Calculated properties

Within r²SCAN, Ba3MgSi8 [R32] is found to have a V/N of 23.9 Å^3/atom.
AgCu2SbTe4 [I-42m] was studied in HSE, where its V/N equals 29.8 Å^3/atom.
Within r²SCAN, Tl2FeF5 [P4/mmm] is found to have a V/N of 19.0 Å^3/atom.
Li3ZnAl2 [P21/m] was studied in r²SCAN, where its V/N equals 15.0 Å^3/atom.
Within r²SCAN, Na2HgSiTe4 [I-42m] is found to have a V/N of 30.2 Å^3/atom.
In2GaS4 [Fd-3m] was studied in r²SCAN, where its V/N equals 22.2 Å^3/atom.
Within HSE06+D3, La3AlTe6 [Cmc21] is found to have a V/N of 33.8 Å^3/atom.
Cu3Be [P4/mmm] was studied in r²SCAN, where its V/N equals 10.5 Å^3/atom.
Within r²SCAN, CuMgS3 [C2/c] is found to have a V/N of 19.4 Å^3/atom.
InRuO4 [P21/c] was studied in r²SCAN, where its V/N equals 11.7 Å^3/atom.
Within r2SCAN+U, Dy2VO5 [P21/c] is found to have a V/N of 13.4 Å^3/atom.
Ta2Mn [I4/mmm] was studied in OFR2, where its V/N equals 15.3 Å^3/atom.
Within r²SCAN, Ca2LaRuO6 [Pc] is found to have a V/N of 13.2 Å^3/atom.
Within r²SCAN, BiZn2VO6 [P-1] is found to have a V/N of 13.0 Å^3/atom.
Within r2SCAN+rVV10, La2Si3O9 [P-1] is found to have a V/N of 14.9 Å^3/atom.
Within r2SCAN+rVV10, BaAg2GeS4 [I222] is found to have a V/N of 23.3 Å^3/atom. Experiment gives BaAg2GeS4 (I-42m) a volume of 23.36 Å³/atom (diffraction).